| Compound | Space group | System | Theory | Remark | Result | observed |
|---|---|---|---|---|---|---|
| Ho3AsSeS | P63mc | - | r2SCAN+rVV10 | - | shear modulus 55 GPa; Young's modulus 139 GPa | - |
| GeHgS4Zn | I-4 | - | at 0 K, r2SCAN+rVV10 | - | largest clamped Pockels coefficient r 6.50 pm/V; clamped n³r in the best direction 96.0 pm/V; largest clamped n³r over the permittivity along the field 8.62 pm/V | - |
| FeGaRh2O6 | Pc | - | r2SCAN+U with independent particles and r2SCAN+U's gap, where absorption reaches 1 per μm | by direct transitions alone, 0.17 eV above the indirect gap | photon energy at which absorption reaches 1 per μm 1.56 eV | - |
| Ti4V4Fe15Si9 | R3m | - | r2SCAN | - | density 6.98 g/cm³; energy above competing phases 33 meV/atom; cohesive energy 5.09 eV/atom | - |
| bixbyite Al2O3 | Ia-3 | - | HSE06 | - | volume 8.7 Å³/atom | Al2O3 (R-3c): volume 8.47 Å³/atom (diffraction) |
| ZnSn(BO3)2 | R-3 | - | HSE06 | - | computed least direct gap 5.58 eV; density 5.18 g/cm³; energy above competing phases 32 meV/atom | - |
| CoF6LiTl2 | Fm-3m | - | r2SCAN | - | volume 13.7 Å³/atom | - |
| chalcopyrite ZnSnN2 | I-42d | (110) surface | r2SCAN | - | ionization potential 5.51 eV | - |